Simulation summary

| Compound | Symmetry | System | Theory | Remark | Result | expt. |
|---|---|---|---|---|---|---|
| In2Al4As3PSb2 | C2, no. 5 | - | DFT (PBEsol) | - | estimated Vickers hardness (empirical correlation) 4.665 GPa; polycrystalline longitudinal elastic wave velocity vl 4.809 km s⁻¹; vt (polycrystal) 2.632 km s⁻¹; ΘD (elastic) 295.1 K | - |
| intermetallic V5Pt | Cmmm, no. 65 | - | r2SCAN meta-GGA | - | unit cell dimension a 4.329 angstrom; b lattice parameter 12.33 angstrom; unit-cell edge length c 3.024 angstrom; ρ_calc 9.254 g cm⁻³; mean nearest-neighbour distance 2.520 angstrom | - |
| SrSnSe2 (strontium tin selenide) | Cm, no. 8 | - | TASK | - | electron band mass 0.21 m_0 | - |
| ordered HgS0.25Se0.5Te0.25 | R3m, no. 160 | - | DFT (PBEsol) | - | bulk modulus K 50 GPa | - |
| Ag2SiO3 | P21/c, no. 14 | - | HSEsol+SOC | - | calculated band gap 1.7 eV | - |
| KMg4As3 (potassium magnesium arsenide) | P4/mmm, no. 123 | with the lattice vectors of KMg4Sb3 | M06-HF | - | calculated minimum direct band gap 5.312 eV | - |
| AgSi | Immm | - | r2SCAN meta-GGA | without LO-TO splitting | ω_max(Γ) 407 cm⁻¹ | - |
| Ga3Al2N4P | Cm, no. 8 | - | r2SCAN meta-GGA | without LO-TO splitting | ω_max(Γ) 694 cm⁻¹ | - |
| AgAl2Se3I | Cm, no. 8 | - | DFT-LDA | - | electron band mass 0.17 m_0 | - |
| cubic ThO2 | - | under 3 GPa | SCAN | - | V/N 14 Å³ per atom | ThO2 (Fm-3m) at ambient pressure: volume = 14.63 Å³/atom (diffraction) |
| ordered Sc2S0.5Se0.5Te2 | Pm, no. 6 | - | rVV10 | - | V/N 28 Å³ per atom | - |
| In3Ga3NAs5 | Pmm2, no. 25 | - | HISS+SOC | - | V/N 23 Å³ per atom | - |
| TlHSnF6 | P1 | - | DFT-LDA | doubtful: it includes the strain energy of another functional's geometry | ΔHf -2.3 eV per atom | - |
| FrYSe2 | R-3m | - | MS0 | - | hole conductivity effective mass (directional harmonic mean) 0.546 m_0 | - |
| Hg6SeTe5 | P-4m2, no. 115 | - | DFT (PBEsol) | without LO-TO splitting | ω_max(Γ) 147 cm⁻¹ | - |
| ordered YSc0.5In0.5N2 | Pmm2, no. 25 | -3.6% strain applied along the [001] axis | MACE-MPA-0+D3(BJ) (machine-learned potential) | - | E_strain 17.55 meV per atom; uniaxial normal stress (compression negative) -11.79 GPa | - |
| Rb2AcBiS4 (rubidium actinium bismuth sulfide) | P2/m, no. 10 | under 4 GPa | HSE06 hybrid DFT | - | calculated band gap 2.7 eV | - |
| SnHg4Se2Te3 | R3m, no. 160 | - | HISS | - | D(E) averaged from about 0.2 eV below to about 0.2 eV above EF 0.197 states/eV per atom | - |
| TiV2Ru | Immm | - | PET-MAD-S 1.6 (machine-learned potential) | - | VRH shear modulus G 82.73 GPa; Young's modulus E in the Hill approximation 214.4 GPa; Poisson's ratio (Hill) 0.296; polycrystalline longitudinal elastic wave velocity vl 6.212 km s⁻¹; vt (polycrystal) 3.344 km s⁻¹; ΘD (elastic) 460.4 K | - |
| ScNbW4 | F-43m | on the lattice of ScZrW4 | DFT (PBEsol) | - | λe-ph 0.206; 300 K electron mean free path 16.11 nm | - |
| Zr2Mg3Ge (zirconium magnesium germanide) | Pmm2, no. 25 | - | r2SCAN meta-GGA | - | frequency of the lowest Γ-point optical mode (negative values denote imaginary frequencies) 16.52 cm⁻¹ | - |
| ordered In0.25Ga0.25Al0.5N | C2/m, no. 12 | under 12 GPa | DFT (PBEsol) | - | frequency of the lowest Γ-point optical mode (negative values denote imaginary frequencies) 157.9 cm⁻¹ | - |
| intermetallic Ag2CoAl3 | P4/mmm, no. 123 | - | r2SCAN+SOC | - | D(E) averaged from about 0.2 eV below to about 0.2 eV above EF 0.196 states/eV per atom; largest atomic spin magnetic moment 0.922 Bohr magnetons; magnitude of the largest atomic orbital magnetic moment 0.024 Bohr magnetons | - |
| intermetallic Ba6NaCd2In3 | Immm, no. 71 | biaxial ε∥ = +1%, (010) plane | r2SCAN meta-GGA | - | unit cell dimension a 6.103 angstrom; b lattice parameter 8.529 angstrom; unit-cell edge length c 18.34 angstrom; ρ_calc 4.926 g cm⁻³; mean nearest-neighbour distance 3.679 angstrom; shortest Na nearest-neighbour distance 3.797 angstrom | - |